DFT results

When R-phase FeBiO3 is calculated with SevenNet-l3i5 (machine-learned potential) (remark: not the ground state), the cell volume per atom is 13 Å3/atom. Experiment gives FeBiO3 (R3c) a volume of 12.47 Å³/atom (295 K, diffraction).
We ran DFT-PBE on Al2PAs in Pmn21 and found that its cell volume per atom is 22 Å3/atom.
We ran GFN1-xTB (tight binding) on trigonal MoWZr2S8 in #156 (at 2 gigapascals) (remark: doubtful: it relaxed to a cell whose proportions differ from the given one's by over 8%) and found that its cell volume per atom is 19 Å3/atom.
When orthorhombic ordered SnS0.5Se0.5 in #31 is calculated with rVV10, the cell volume per atom is 27 Å3/atom.
We ran DFT (r2SCAN) on defect chalcopyrite In2HgSe4 and found that its cell volume per atom is 29 Å3/atom. In the lab, In2HgSe4 (I-4) shows a volume of 28.00 Å³/atom (diffraction).
We ran DFT-PBEsol on NbW6MoPt4 in Pm and found that its cell volume per atom is 16 Å3/atom.
When V3B4 in Immm (+1.6% biaxial strain in the (001) plane) is calculated with DFT-PBEsol, the cell volume per atom is 9 Å3/atom. In the lab, unstrained V3B4 (Immm) shows a volume of 8.52 Å³/atom (diffraction).
We ran PET-OMat-S (machine-learned potential) on trigonal Nb4BPTe2 in #164 (biaxially strained by +0.75% in the (0001) plane) and found that its cell volume per atom is 18 Å3/atom.
We ran MACE-MPA-0+D3(BJ) (machine-learned potential) on monoclinic VTa3O10 in #6 (at 6 gigapascals) and found that its cell volume per atom is 12 Å3/atom.
We ran DFT-PBE on pyrite-type PtAs2 and found that its cell volume per atom is 19 Å3/atom. Experimentally, it has a volume of 17.71 Å³/atom (diffraction).
We ran PET-OMAD-S (machine-learned potential) on delafossite InAgO2 in #166 and found that its cell volume per atom is 15 Å3/atom. Experimentally, it has a volume of 14.63 Å³/atom (diffraction).
We ran PET-MAD-S 1.6 (machine-learned potential) on orthorhombic AgAsF4 in #65 and found that its cell volume per atom is 16 Å3/atom.
When trigonal Al2SrSi2 in #164 is calculated with CHGNet 0.3.0 (machine-learned potential), the cell volume per atom is 23 Å3/atom.
We ran GFN1-xTB (tight binding) on monoclinic Mo3VS6Se2 in #6 (remark: doubtful: it relaxed to a cell whose proportions differ from the given one's by over 8%) and found that its cell volume per atom is 17 Å3/atom.
When Ni2AsSb in P-6m2 is calculated with PBEsol+SOC, the cell volume per atom is 15 Å3/atom.
We ran PET-OMAD-S (machine-learned potential) on trigonal MgCaSrBaSi2O8 in #156 (+1.5% uniaxial strain parallel to [0001]) and found that its cell volume per atom is 13 Å3/atom.
We ran MACE-MPA-0 (machine-learned potential) on cubic MoK3F6 in #225 (at 15 gigapascals) and found that its cell volume per atom is 15 Å3/atom.
We ran PET-OMat-S (machine-learned potential) on cubic Pt4ZrLu in #216 and found that its cell volume per atom is 18 Å3/atom.
We ran DFT-PBEsol on triclinic Ga4Sb3Bi in #1 (Cm ordering, 42% unlike pairs) and found that its cell volume per atom is 29 Å3/atom.
When trigonal ZnSn3S4 in #156 is calculated with MACE-MPA-0 (machine-learned potential), the cell volume per atom is 32 Å3/atom.
We ran PBE+D3(BJ) on orthorhombic perovskite SnCdO3 and found that its cell volume per atom is 13 Å3/atom.
We ran PET-OMAD-S (machine-learned potential) on cubic ZnS (biaxially strained by +0.8% in the (001) plane) and found that its cell volume per atom is 19 Å3/atom. Measurements on unstrained ZnS (F-43m) find a volume of 20.51 Å³/atom (diffraction).
When trigonal AlBNP in #156 (biaxially strained by +2% in the (0001) plane) is calculated with PET-OMat-S (machine-learned potential), the cell volume per atom is 12 Å3/atom.
We ran DFT (r2SCAN) on tetragonal Pd3PtSi4 in #99 and found that its cell volume per atom is 14 Å3/atom.